{"formula": "HfVO4", "sg": "P4/mmm", "xc": "PBEsol", "ΔHf [eV atom⁻¹]": -2.8}
{"formula": "TaAl5", "sg": "P6322", "xc": "r2SCAN", "ΔHf [eV atom⁻¹]": -0.2}
{"formula": "Heusler CuRh2Sn", "xc": "PW91", "ΔHf [eV atom⁻¹]": -0.3}
{"formula": "Fe4Co3Mn", "sg": "Cmmm", "xc": "MACE-MPA-0 (machine-learned potential)", "ΔHf [eV atom⁻¹]": 0.0}
{"formula": "ZrSi2O6", "sg": "C222", "xc": "PBE", "remark": "doubtful: it includes the strain energy of another functional's geometry", "ΔHf [eV atom⁻¹]": -3.0}
{"formula": "SiO2", "sg": "Pnma", "xc": "PBEsol", "ΔHf [eV atom⁻¹]": -2.8, "expt.": "SiO2 (quartz α): formation enthalpy = -910.9 kJ/mol"}
{"formula": "Cu2GaScSe4", "sg": "I-4", "xc": "PET-OMat-S (machine-learned potential)", "ΔHf [eV atom⁻¹]": -0.7}
{"formula": "ordered InAl0.5Ga0.5S3", "sg": "Cm", "xc": "MACE-MPA-0+D3(BJ) (machine-learned potential)", "ΔHf [eV atom⁻¹]": -0.8}
{"formula": "FeCo2Pd", "sg": "P-6m2", "xc": "PET-OMat-S (machine-learned potential)", "ΔHf [eV atom⁻¹]": 0.1}
{"formula": "Fe3PtSeTe3", "sg": "P3m1", "xc": "PBEsol", "remark": "doubtful", "ΔHf [eV atom⁻¹]": 0.0}
{"formula": "Au4Cd", "sg": "R-3m", "xc": "PBE", "ΔHf [eV atom⁻¹]": 0.0}
{"formula": "B2 AlRu", "xc": "PBE", "ΔHf [eV atom⁻¹]": -0.6, "expt.": "formation enthalpy = -124.1 kJ/mol (powder, direct synthesis calorimetry)"}
{"formula": "AlP", "sg": "R-3m", "xc": "r2SCAN", "remark": "doubtful: it includes the strain energy of another functional's geometry", "ΔHf [eV atom⁻¹]": -0.4, "expt.": "AlP (F-43m): formation enthalpy = -166.5 kJ/mol (single crystal, 298 K)"}
{"formula": "NbCl5", "sg": "Cmcm", "xc": "PBE+D3(BJ)", "ΔHf [eV atom⁻¹]": -0.9, "expt.": "NbCl5 (monoclinic, C2/m): formation enthalpy = -797.5 kJ/mol (298 K)"}
{"formula": "SbTaO4", "sg": "Cmmm", "xc": "revPBE", "remark": "doubtful: it includes the strain energy of another functional's geometry", "ΔHf [eV atom⁻¹]": -1.9}
{"formula": "Ru2NiCu3", "sg": "P-3m1", "xc": "PBE", "ΔHf [eV atom⁻¹]": 0.2}
{"formula": "ordered In0.75Al0.25P0.5Sb0.5", "sg": "R3m", "xc": "PBE", "remark": "doubtful: it includes the strain energy of another functional's geometry", "ΔHf [eV atom⁻¹]": -0.1}
{"formula": "SnCd4SeTe4", "sg": "R3m", "xc": "MACE-MPA-0 (machine-learned potential)", "remark": "doubtful: it includes the strain energy of another functional's geometry", "ΔHf [eV atom⁻¹]": -0.3}
{"formula": "Fe2Co4GePb", "sg": "P4/mmm", "xc": "PBEsol", "ΔHf [eV atom⁻¹]": 0.1}
{"formula": "Mg2Cd3O5", "sg": "Imm2", "xc": "PBE", "remark": "doubtful: it includes the strain energy of another functional's geometry", "ΔHf [eV atom⁻¹]": -1.6}
{"formula": "YLiTi2O6", "sg": "Pmn21", "xc": "PW91", "ΔHf [eV atom⁻¹]": -3.2}
{"formula": "AlB3N4", "sg": "Amm2", "xc": "rVV10", "ΔHf [eV atom⁻¹]": -0.9}
{"formula": "HfWCN", "sg": "P4/mmm", "xc": "PBEsol", "ΔHf [eV atom⁻¹]": -0.8}
{"formula": "ordered Sn0.125Ge0.125Si0.75", "sg": "P-42m", "xc": "PET-OMat-S (machine-learned potential)", "ΔHf [eV atom⁻¹]": 0.1}
{"formula": "VWO5", "sg": "I4mm", "xc": "PBEsol", "ΔHf [eV atom⁻¹]": -2.1}
{"formula": "Cu5Co3", "sg": "Im-3m", "xc": "WC", "remark": "doubtful: it includes the strain energy of another functional's geometry", "ΔHf [eV atom⁻¹]": 0.3}
{"formula": "NbZr3Se8", "sg": "Pmm2", "xc": "r2SCAN+D3(BJ)", "ΔHf [eV atom⁻¹]": -1.3}
{"formula": "SnO", "sg": "Pmn21", "xc": "r2SCAN", "remark": "doubtful: it includes the strain energy of another functional's geometry", "ΔHf [eV atom⁻¹]": -1.3, "expt.": "SnO (romarchite, P4/nmm): formation enthalpy = -285.8 kJ/mol, or -1.481 eV/atom"}
{"formula": "auricupride (AuCu3)", "xc": "PBEsol", "ΔHf [eV atom⁻¹]": 0.0, "expt.": "formation enthalpy = -26.8 kJ/mol (L12)"}
{"formula": "ordered InTe0.5Se0.5", "sg": "R3m", "xc": "PET-OMAD-S+D3(BJ) (machine-learned potential)", "ΔHf [eV atom⁻¹]": -0.3}
{"formula": "Mg3SSe2", "sg": "P3m1", "xc": "PBEsol", "ΔHf [eV atom⁻¹]": -1.3}
{"formula": "ordered Zr0.8Hf0.2Se2", "sg": "Immm", "xc": "PBEsol", "ΔHf [eV atom⁻¹]": -1.0}